Ni7(TeO3)6Cl2 (R-3): theory against experiment

Volume. Calculations give 14.8 Å³/atom with r2SCAN+U. Experiment gives 14.63 Å³/atom (293 K, diffraction).